Simulation summary

Formula  Space group  System  Method  Volume [Å³/atom]  expt.
Sn2SiGe3  #156  -  r2SCAN  26  -
Pb4STe3  #6  -  SevenNet-l3i5 (machine-learned potential)  34  -
La2O2Se  #164  biaxially strained by -2% in the (0001) plane  PBE  20  unstrained La2O2Se (P-3m1): volume 20.44 Å³/atom (diffraction)
NbZr2W3N6  #156  -  PBE  11  -